Calculated properties

crystal, symmetry, system, method, remark, result, observed
WSSe, -, "neutral W on the S site (W_S) in a sheet, supercell size: 36 atoms", DFT (PBE), doubtful, electron affinity (EA) 4.0 eV, -
Ga2AlN3, Imm2, "(010) surface, 4.7 Å film", DFT (PBE), -, theoretical Eg^dir 1.792 eV, "Ga2AlN3 (alloy, P63mc): band gap 4.09 eV (film, photoluminescence peak)"
YIn₂N₃, "P3̄m1, #164", "neutral N vacancy (V_N) (next to 6 In), supercell size: 24 atoms", DFT (PBEsol), -, average outward relaxation of the first-neighbor shell around the defect -0.001 Å; maximum host-atom displacement 0.010 Å, -
K₃BaSe₂Cl, "P4/mmm, #123", "neutral K self-interstitial (Kᵢ), supercell size: 28 atoms", r2SCAN meta-GGA, "doubtful: the moment doesn't fit the electron count, so bands are partly filled on this k-mesh", net μ_spin per cell 0.750 μB; largest on-site spin moment 0.004 μB, -
Pb₂ZrTiO₆ (PZT 50/50), "P4mm, #99", -, SevenNet-l3i5+D3(BJ) (machine-learned potential), -, volume 14 Å³/atom, -
SrBiS₂F, "P4/nmm, #129", -, HSE06@PBE, "doubtful: the k-points may have missed a band edge, or a crossing of bands", theoretical band-gap energy 1.3 eV, "optical gap 1.07 eV (at an unstated temperature, by optical absorption, on a powder)"
CaMgF₄, "P4/mmm, #123", -, DFT (PBEsol), doubtful: the cell and its end members may not have kept one structure, alloy formation enthalpy from the Fm3̄m parent compounds CaF₂ and MgF₂ 40.25 meV atom⁻¹, -
ordered Ga₀.₅Al₀.₅As, "R3m, #160", "Mg atom occupying an Al lattice site (Mg_Al) (site 2 of 2), 1 of 8 replaced", MACE-MPA-0 (machine-learned potential), -, substitution energy E_sub 0.5 eV, -